1. ScAl4P5 [I-4]: r2SCAN+SOC volume 21.6 Å³/atom
2. Cu4Zr2Se3S3 [Cm], -4.5% biaxial strain in the (001) plane, other dimensions held: MN15 calculated smallest direct gap 2.689 eV
3. ordered LiIn0.5Al0.5Se0.5S1.5 [P1], +0.8% biaxial strain in the (001) plane: M08-HX calculated smallest direct gap 5.942 eV
4. PdSb2 [Pnnm], +2.4% uniaxial strain along [010], other dimensions held: GGA-PBEsol (remark: without LO-TO splitting) highest zone-center phonon frequency 192 cm-1
5. BaCuSn [P-6m2]: GGA-PBEsol elastic constant C13 26.79 GPa, elastic constant C33 59.52 GPa, elastic constant C44 18.61 GPa, Drude plasma energy (mean over directions) 4.080 eV, Drude plasma energy (in the basal plane) 4.873 eV, Drude plasma energy (along c) 1.562 eV
6. rock-salt SnSe [Fm-3m], -4.5% uniaxial strain along [111]: Hartree-Fock+SOC energy relative to the unstrained cell 23.39 meV/atom, uniaxial stress, positive in tension -3.658 GPa
7. In3BN2P2 [P-4m2], +0.75% biaxial strain in the (001) plane: r2SCAN+SOC volume 16.9 Å³/atom
8. wolframite-type MgMoO4 [P2/c], -3.6% biaxial strain in the (001) plane, other dimensions held: r²SCAN lowest optical phonon at the zone centre (negative if imaginary) 131.0 cm⁻¹, mean electronic relative permittivity 4.671, long-wavelength refractive index (mean over directions) 2.161; vs lab value: unstrained MgMoO4 (C2/m): refractive index = 1.83 (powder, at 589 nm, middle principal value, grain immersion in white light)
9. CaIrGaAl [R3m]: HSE (remark: doubtful: it includes the strain energy of another functional's geometry) formation energy -0.67 eV/atom
10. ordered Sn0.25Si0.75 [Imm2], +0.8% uniaxial strain along [001]: r²SCAN lowest optical phonon at the zone centre (negative if imaginary) 50.63 cm⁻¹
11. Hf2S [P63/mmc], +0.75% biaxial strain in the (0001) plane: GGA-PBEsol density of states within about 0.2 eV of the Fermi level 0.419 states/eV per atom, energy relative to the unstrained cell 1.342 meV/atom, mean in-plane stress, positive in tension 1.693 GPa
12. AlBNP [P3m1]: HSE12s calculated band gap 2.08 eV